Calculated properties

Formula	Space group	Case	measured	Method	Remark	Result
tetragonal TaPt₂Al₃	P4/mmm	-	-	DFT (LDA)	-	density of states within about 0.2 eV of the Fermi level 0.397 states/eV per atom
tetragonal LaCuSe	P4/nmm	-	-	MS0	-	density of states within about 0.2 eV of the Fermi level 0.093 states/eV per atom
Mg2Hg3SeTe4	Immm	-	-	DFT-r2SCAN	-	density of states within about 0.2 eV of the Fermi level 0.333 states/eV per atom
rhombohedral Ba₂Rh₂Zn	R3̄m	-	-	DFT-r2SCAN	-	density of states within about 0.2 eV of the Fermi level 0.680 states/eV per atom
hexagonal Mg₄NiPdGe₂	P6̄m2	keeping the Mg₄PtPdGe₂ lattice	-	SG4	-	density of states within about 0.2 eV of the Fermi level 0.279 states/eV per atom
tetragonal EuNiSnGe₂	I4mm	keeping the CaNiSnGe₂ lattice	-	DFT-r2SCAN	-	density of states within about 0.2 eV of the Fermi level 0.464 states/eV per atom; spin polarisation near the Fermi level 32.77 %; largest spin moment on one atom 6.483 μB
CoNiSi2	P21	+3.6% biaxial strain in the (010) plane	-	DFT-PBEsol	doubtful: the average over energy may be far from the value at the Fermi level itself, and can even change the other way	density of states within about 0.2 eV of the Fermi level 0.417 states/eV per atom
hexagonal Ni₃Co	P6₃/mmc	-1.2% equibiaxial strain in (0001)	unstrained Ni3Co (alloy, Fm-3m): ordered moment 1.9 μB (for Co, neutron diffuse scattering)	DFT-r2SCAN	-	density of states within about 0.2 eV of the Fermi level 1.207 states/eV per atom; spin polarisation near the Fermi level -77.73 %; largest spin moment on one atom 2.068 μB; energy relative to the unstrained cell 4.430 meV/atom; mean in-plane stress, positive in tension -5.920 GPa